Within PBE, TiZrN2 (space group No. 187) (remark: doubtful) is found to have a Fermi velocity averaged over the Fermi surface of 4.095 10⁵ m/s.
delafossite PdCoO2 (space group R-3m) (-1.5% uniaxial strain along [11-20]) was studied in PW91, where its Fermi velocity averaged over the Fermi surface equals 4.580 10⁵ m/s.
Within LAK, rock-salt tin telluride (space group No. 225) (+1% biaxial strain parallel to (001)) is found to have a volume per atom of 35.6 Å^3/atom. When unstrained SnTe (Fm-3m) is measured, the volume is 31.45 Å³/atom (diffraction).
CdHgSSe (space group No. 160) (-1.5% biaxial strain parallel to (0001)) was studied in PET-OMAD-S (machine-learned potential), where its ΔE vs. the undeformed cell equals 3.343 meV/atom and its mean in-plane normal stress in the tension-positive convention equals -1.333 GPa.
BCT-zinc oxide was studied in r2SCAN+rVV10 (remark: doubtful: it includes the strain energy of another functional's geometry), where its total energy per atom referenced to the wurtzite (B4) structure equals 38.50 meV/atom.
BaSrAl8 (space group No. 65) was studied in MACE-MPA-0 (machine-learned potential), where its bulk modulus B0 equals 55 GPa.
PdAu (space group No. 166) was studied in WC, where its near-Fermi-level density of states (DOS, window half-width ≈ 0.2 eV) equals 0.648 states/eV per atom and its Fermi velocity averaged over the Fermi surface equals 5.170 10⁵ m/s.
A nanosheet of CoBiSbTe4 was studied in PBEsol (remark: doubtful), where its work function φ equals 4.06 eV.
A nanosheet of Bi2OTe2 was studied in PBE+D3(BJ), where its electron affinity (EA) equals 4.52 eV.
Within PBE0@PBE, GaAl2N3 (space group No. 21) (+3% biaxial strain in (100), no Poisson relaxation) is found to have a theoretical Eg of 4.62 eV. In experiments on GaAl2N3 (alloy, P63mc), the band gap is 4.87 eV (film, optical transmittance and reflectance).
YNiBi (space group No. 216) (keeping the YPtBi lattice) was studied in WC, where its max. atomic spin moment ms equals 0.000 μB.
Within HSEsol, antiperovskite Ca3NBi (space group Pm-3m) is found to have a theoretical direct gap Eg,dir of 1.020 eV.
Within PBEsol, HfTiGe2Si2 (space group No. 5) (+1.2% biaxial strain parallel to (001)) is found to have a volume per atom of 15.9 Å^3/atom.
Within PET-OMAD-S (machine-learned potential), GeSi2O6 (space group No. 21) (-1.5% uniaxial strain parallel to [001]) is found to have a volume per atom of 14.6 Å^3/atom.
Within LDA, Ag2CuIn (space group No. 187) (at a pressure of 4 GPa) is found to have a volume per atom of 16.0 Å^3/atom.
NbWV2O8 (space group No. 10) (+2% uniaxial strain parallel to [100]) was studied in PBE, where its near-Fermi-level density of states (DOS, window half-width ≈ 0.4 eV) equals 0.492 states/eV per atom, its spin polarization ratio near the Fermi energy equals 68.35 %, its max. atomic spin moment ms equals 1.641 μB, its ΔE vs. the undeformed cell equals 2.020 meV/atom and its uniaxial normal stress (compression negative) equals 3.147 GPa.
BaGa2As2 (space group P21/c) was studied in PBE, where its minimum distance from As to its nearest neighbors equals 2.554 angstrom and its longest As bond length in the first coordination shell equals 2.610 angstrom.
Within PET-OMAD-S (machine-learned potential), Zn2STe (space group No. 160) is found to have a single-crystal elastic constant C44 of 21.07 GPa, an isotropic Poisson ratio (VRH) of 0.307, a polycrystalline P-wave velocity of 4.243 km s⁻¹, a vt (polycrystal) of 2.239 km s⁻¹ and a Debye temperature ΘD from the average sound velocity of 260.3 K.
3C-aluminum nitride was studied in r²SCAN, where its volume per atom equals 10.4 Å^3/atom. Measurements on AlN (P63mc) find a volume of 10.43 Å³/atom (diffraction).
AlB3N2P2 (space group No. 160) (at a pressure of 6 GPa) was studied in GFN1-xTB (tight binding), where its theoretical Eg equals 0.28 eV.
scandium tantalate (space group No. 115) was studied in PBEsol, where its volume per atom equals 10.4 Å^3/atom.
Hg2Zn2S3Se (space group No. 6) was studied in RPBE, where its volume per atom equals 24.9 Å^3/atom.
Within r²SCAN, a nanosheet of SnSiSSe3 (both in-plane lattice constants changed by +2.4%) (remark: doubtful) is found to have a valence band maximum below the vacuum level of 6.10 eV.
Within HSE06@PBE, Ga8Se5S3 (space group No. 156) (-3% biaxial strain parallel to (0001)) is found to have a theoretical direct gap Eg,dir of 2.429 eV.
double perovskite Ba2AgO6I was studied in PBEsol (remark: doubtful), where its G_VRH equals 34.03 GPa, its isotropic Young's modulus in the Voigt–Reuss–Hill (VRH) scheme equals 91.97 GPa, its single-crystal elastic constant C11 equals 143.4 GPa, its single-crystal elastic constant C12 equals 82.90 GPa, its single-crystal elastic constant C44 equals 36.81 GPa and its isotropic Poisson ratio (VRH) equals 0.351.
calcium sulfide (space group No. 194) was studied in revPBE+D3(BJ), where its static k value equals 7.5. In the lab, CaS (Fm-3m) shows a static permittivity of 9.3.
rock-salt ZrS (space group Fm-3m) was studied in r²SCAN (remark: without LO-TO splitting), where its highest optical phonon frequency at Γ equals 242 cm⁻¹.
Hf4ZrN5 (space group Immm) (+0.5% biaxial strain in the (001) plane) was studied in PBEsol, where its volume per atom equals 11.5 Å^3/atom.
AgCrSSe (space group No. 160) (+0.5% uniaxial strain parallel to [0001]) was studied in PBEsol, where its magnetization M equals 0.75 μB/atom.
Within PBE, sylvite (potassium chloride) is found to have a volume per atom of 32.4 Å^3/atom. In the lab, KCl (Fm-3m) shows a volume of 30.94 Å³/atom (diffraction).
Within HSE06@PBE, Ba2ZrSnO6 (space group P4/mmm) (+2.4% biaxial strain in the (001) plane, other dimensions held) is found to have a theoretical Eg of 3.59 eV. Experiment gives unstrained BaZr0.5Sn0.5O3 (alloy, Pm-3m) a band gap of 4.2 eV (UV-vis diffuse reflectance at room temperature).
Within PET-OMAD-S+D3(BJ) (machine-learned potential), Ga4TeSeS2 (space group No. 156) (+2% uniaxial strain parallel to [1-100]) is found to have a ΔE vs. the undeformed cell of 2.307 meV/atom and a uniaxial normal stress (compression negative) of 1.634 GPa.